We ran DFT-HSE06 on pyrochlore samarium zirconate (remark: 4f levels left out) and found that its calculated VBM–CBM gap is 4.83 eV. When SrMg3Al2Si2O10F2 (C2) is calculated with DFT-HSE06, the calculated VBM–CBM gap is 6.86 eV. When Sr2LaBiAlO4 (P4/nmm) is calculated with DFT-PBEsol, the calculated VBM–CBM gap is 0.00 eV. When SnSi5 (P-3m1) is calculated with DFT-HSE06, the calculated VBM–CBM gap is 0.41 eV. When GeSi7C8 (P63mc) is calculated with DFT-HSE06, the calculated VBM–CBM gap is 3.07 eV. We ran DD-RSH-CAM with spin-orbit coupling on silver copper aluminum telluride (AgCuAl2Te4) (I-4) and found that its calculated VBM–CBM gap is 2.31 eV. We ran OFR2 on CoBe5 intermetallic (F-43m) and found that its calculated VBM–CBM gap is 0.00 eV. We ran r²SCAN+rVV10 on HgIn2O4 (Fd-3m) and found that its calculated VBM–CBM gap is 0.67 eV. We ran DFT-HSE06 on potassium yttrium telluride (KYTe2) (R-3m) and found that its calculated VBM–CBM gap is 1.98 eV. We ran DFT-HSE06 on lithium indium phosphide (Li3InP2) (I-42d) and found that its calculated VBM–CBM gap is 2.05 eV. Experiment gives Li3InP2 (I41/acd) a band gap of 1.99 eV (powder, UV-Vis reflectance). When cadmium zinc sulfide (CdZnS4) (P21/c) is calculated with HSEsol, the calculated VBM–CBM gap is 2.29 eV. We ran G0W0 with spin-orbit coupling on Ra4ZrTi2SnO12 (R3m) and found that its calculated VBM–CBM gap is 4.19 eV.